DFT results

We ran PBE on Li8SnWO8 in P-1 and found that its calculated band-gap energy is 2.30 eV.
We ran HSE06@PBE on a sheet of In3Se2S in Cm (1 layer) and found that its calculated band-gap energy is 2.46 eV.
We ran LDA on a two-dimensional structure of r-BN in R3m, No. 160 (1 monolayer) and found that its calculated band-gap energy is 4.64 eV. Experimentally, BN (R3m) has an optical gap of 6.15 eV (film, 1 layer, 4 K, deep-UV reflectance contrast).
We ran PBEsol on tetragonal platinum selenide (PtSe) in P42/m, No. 84 (remark: doubtful: the gap is so narrow that the bands may be crossed or inverted) and found that its calculated band-gap energy is 0.08 eV.
When monoclinic indium scandium telluride (InScTe3) in Cm, No. 8 is calculated with HSE06 (remark: doubtful: the k-points may have missed a band edge, or a crossing of bands), the calculated band-gap energy is 0.42 eV.
We ran HSE06@PBE on the (100) surface plane of tetragonal magnesium tantalum oxide (MgTa2O6) in P42/mnm, No. 136 (4.7 Å thick layer) and found that its calculated band-gap energy is 5.33 eV. Experiment gives bulk MgTa2O6 (P42/mnm) a band gap of 4.28 eV (absorption edge in optical transmission).
We ran PBE on the (11-20) surface plane of trigonal TiSi3C4 in P3m1, No. 156 (4.7 Å thick layer) and found that its calculated band-gap energy is 0.00 eV.
When a two-dimensional structure of trigonal ordered GaSe0.5S0.5 in P3m1, No. 156 (2-layer-thick film) is calculated with HSE06@PBE, the calculated band-gap energy is 2.58 eV.